Computed values

A Sb dopant on a Hg site (site 2 of 2) in ordered Cd₀.₂₅Hg₀.₇₅Se in No. 31 (16.7% Sb) was studied in DFT-PBEsol, where its theoretical maximum gap around the Fermi energy equals 0.377 eV and its theoretical energy separation between the highest filled and lowest empty states equals 0.000 eV.
Within DD-RSH-CAM, an In dopant on a Te site in Rb₂TeCl₆ in No. 87 (1 in 4) (remark: doubtful: the k-mesh, or the interpolation on it, may be too coarse) is found to have a theoretical maximum gap around the Fermi energy of 3.113 eV. When undoped Rb2TeCl6 (Fm-3m) is measured, the optical gap is 2.38 eV (300 K, diffuse reflectance).
Within DFT-HSE06, a Mg dopant on an Ag site in AgGaPtO₄ in No. 74 (1 in 4) is found to have a theoretical maximum gap around the Fermi energy of 1.820 eV and a theoretical energy separation between the highest filled and lowest empty states of 0.000 eV.
Cd substituting for Al in AlSBr in C2/m (1 in 12) was studied in rVV10, where its theoretical maximum gap around the Fermi energy equals 2.919 eV and its theoretical energy separation between the highest filled and lowest empty states equals 0.000 eV.
A Se dopant on a Sb site (site 2 of 2) in ordered Ga₀.₅Al₀.₅P₀.₅Sb₀.₅ in No. 6 (1 in 8) was studied in DFT-HSE06, where its theoretical maximum gap around the Fermi energy equals 1.041 eV and its theoretical energy separation between the highest filled and lowest empty states equals 0.000 eV.
Within DD-r²SCANH, Ba₂BiI in No. 166 is found to have a theoretical maximum gap around the Fermi energy of 1.832 eV and a theoretical energy separation between the highest filled and lowest empty states of 1.832 eV.
Within r²SCANh, Ruddlesden-Popper Ba2SnO4 in I4/mmm is found to have a theoretical maximum gap around the Fermi energy of 4.373 eV and a theoretical energy separation between the highest filled and lowest empty states of 4.373 eV.
A K dopant on a Cs site in CsSnTe₂S in No. 2 (12.5% K) was studied in DFT (LDA), where its theoretical maximum gap around the Fermi energy equals 0.517 eV and its theoretical energy separation between the highest filled and lowest empty states equals 0.517 eV.